compound  symmetry  functional  volume per atom [Å3/atom]  observed
FeB  Cmcm  r²SCAN  8.1  FeB (Pnma): volume = 8.23 Å³/atom (300 K, diffraction)